Calculated properties

Compound; Space group; System; measured; Theory; Remark; Result
orthorhombic CoPTe; Pmn2_1, orthorhombic; Co_P (q = 0) center, 24-atom cell, from the pure elements; -; HSE06; doubtful: it includes the strain energy of another functional's geometry; defect formation energy 3.20 eV
hexagonal GeSb4Te7; -; Pd_Sb center (site 2 of 2), 1 in 16; -; r²SCAN+rVV10; -; substitution energy 0.32 eV
alpha-GaBr2 (001) surface; -; 15.0 Å film; -; SOGGA; -; theoretical smallest direct gap 3.116 eV
rhombohedral Mg3Ni2In2 (0001) surface; R-3m, rhombohedral; 13.9 Å film; -; LDA; -; density of states within about 0.2 eV of the Fermi level 0.394 states/eV per atom
cubic NbNi2Sn; Fm-3m, cubic; -; -; LDA; -; "density of states within about 0.2 eV of the Fermi level 0.606 states/eV per atom; mean Fermi velocity 3.869 10⁵ m/s"
rhombohedral double perovskite Ba2BiTaO6; -; Ta_Ba (q = 0) center, 40-atom cell; Ba2BiTaO6 (R-3): band gap = 3.2 eV (film, 40 nm, optical absorption); r²SCAN+D3(BJ)-ATM; -; "theoretical widest gap near the Fermi level 2.110 eV; theoretical gap between filled and empty levels 0.000 eV"
YHf2Zr3N6; C2/m; -; -; GGA-PBEsol; -; theoretical band gap 0.00 eV
C15 GdNi2; -; Y_Gd center, 1 in 8; -; GGA-PBEsol; -; substitution energy 0.02 eV
monoclinic Cu2NiSnO4; P2/m, monoclinic; Cd_Cu center (site 1 of 2), 1 in 8; -; HSE06; doubtful: the moment doesn't fit the electron count, so bands are partly filled on this k-mesh; "theoretical widest gap near the Fermi level 1.377 eV; theoretical gap between filled and empty levels 0.000 eV; net spin moment of the cell 8 μB; largest spin moment on one atom 1.734 μB"
PbZrO3; Pbam; Ag substituting for Pb (8-fold site), 1 in 8; -; DD-RSH-CAM; -; "theoretical widest gap near the Fermi level 2.965 eV; theoretical gap between filled and empty levels 1.499 eV; net spin moment of the cell 1 μB; largest spin moment on one atom 0.244 μB"
tetragonal YZrN2; P4/mmm, tetragonal; Vac_Y (q = 0) center, 32-atom cell; -; HSE06; -; density of states within about 0.4 eV of the Fermi level 0.150 states/eV per atom
monoclinic Sr2FePbO6; P2_1/c, monoclinic; Fe_Pb (q = 0) center, 40-atom cell; -; r²SCAN+rVV10; not the ground state; "density of states within about 0.4 eV of the Fermi level 0.082 states/eV per atom; spin polarisation near the Fermi level 66.46 %; net spin moment of the cell 20 μB; largest spin moment on one atom 3.529 μB"
monoclinic Nb2Te3 (100) surface; C2/m, monoclinic; 6.2 Å film; -; GGA-PBEsol; -; "mean distance to the nearest neighbour 2.761 Å; distance between the film's outermost nuclei 3.982 Å; shortest distance between two atoms 2.730 Å"
Sc5CuSe5S3; Cm; -; -; HSE06; -; theoretical band gap 1.93 eV
orthorhombic ordered Cd0.2Hg0.4Zn0.4Se (100) surface; Imm2, orthorhombic; 8.3 Å film; -; vdW-DF2; doubtful: it includes the strain energy of another functional's geometry; surface energy 0.35 J/m2
monoclinic Ti4TaAl5 (110) surface; P2/m, monoclinic; 5.2 Å film; -; optB88-vdW; -; work function 3.98 eV